Computed values

compound & space group & case & method & theoretical band gap [eV] & measured \\
\hline
18H-carborundum & P3m1 & - & WC & 1.97 & SiC (α, P63mc): band gap = 2.99 eV (300 K, indirect) \\
SrAlGe & P-6m2 & on the lattice of BaAlGe & r2SCAN & 0.00 & unstrained SrAlGe (P-6m2): band gap = 0 eV (a metal, no gap) \\
tetragonal indium orthotantalate (InTaO$_4$) & P$\bar{4}$m2 & - & LDA & 2.69 & - \\
orthorhombic HfZrSn$_2$O$_6$ & Pmm2 & - & optB88-vdW & 1.55 & - \\
trigonal YLa$_3$O$_6$ & P3m1 & -0.5% biaxial strain parallel to (0001) & HSEsol & 5.39 & - \\
tetragonal AlSn$_2$ & I4/mmm & - & PBE+D3 & 0.00 & - \\
TiPtS3Se & - & sheet & PBE & 0.82 & - \\
orthorhombic Ti$_2$BiLiO$_6$ & Pmm2 & -1.2% [100] uniaxial strain & PBE & 2.65 & - \\
rhombohedral Bi & R-3m & +4.5% shear strain between [0001] and [11-20] & PBEsol & 0.00 & unstrained Bi (R-3m): smallest direct gap = 0.01 eV (semimetal, gap at L point, approximate) \\
ordered InGa0.5Al0.5O3 & Cm & (100)-plane biaxial strain: -1.2% & r2SCAN & 2.48 & - \\
wurtzite aluminium arsenide & - & - & WC & 1.61 & AlAs (F-43m): band gap = 2.17 eV (300 K, indirect) \\
monoclinic Ir$_4$SiGe$_3$ & Pm & in the Ni$_4$SiGe$_3$ lattice & r2SCAN & 0.00 & - \\